DFT results

Crystal & Symmetry & Case & Functional & Remark & Result & expt. \\
\hline
GaGeO$_{3}$ & P-31m & -1.2% uniaxial strain along [11-20] & LDA & - & computed smallest direct gap 2.804 eV & - \\
PdBaO$_{3}$ & Pm-3m & - & MACE-MPA-0 (machine-learned potential) & - & formation energy -1.4 eV/atom & - \\
AlSc$_{2}$N$_{3}$ & Pmmn & - & HSE06 & - & computed band gap 1.4 eV & - \\
SnPb$_{5}$S$_{4}$Se$_{2}$ & P-3m1 & - & r²SCAN & - & computed band gap 0.4 eV & - \\
Ni$_{2}$Fe$_{4}$Ti$_{5}$Hf & I4/mmm & - & GGA-PBEsol & - & formation energy -0.4 eV/atom & - \\
SnRb$_{2}$Cl$_{6}$ & P-3m1 & - & GGA-PBEsol & - & volume 29 Å³/atom & SnRb2Cl6 (Fm-3m): volume = 28.94 Å³/atom (diffraction) \\
InSnRbBr$_{4}$Cl$_{2}$ & C2 & - & HISS & doubtful: the cell and its end members may not have kept one structure & energy of mixing from RbSnInCl6 and RbSnInBr6 in the P312 structure 0.540 meV/atom & - \\
CrMgH$_{6}$ & R-3 & - & HSE06 & doubtful: it includes the strain energy of another functional's geometry & formation energy 0.3 eV/atom & - \\
HfSiGe$_{2}$O$_{8}$ & Cmmm & - & GGA-PBEsol & doubtful: two programs disagree under PBEsol & static dielectric constant 36 & - \\
GaTlFr$_{2}$Cl$_{6}$ & Fm-3m & - & r2SCAN+SOC & - & volume 32 Å³/atom & - \\
BaInN & P4/nmm & - & AM05 & - & density of states within about 0.4 eV of the Fermi level 0.230 states/eV per atom & - \\
In$_{4}$GaAs$_{3}$P$_{2}$ & R3m & - & SG4 & - & lowest optical phonon at the zone centre (negative if imaginary) 30.70 cm⁻¹ & - \\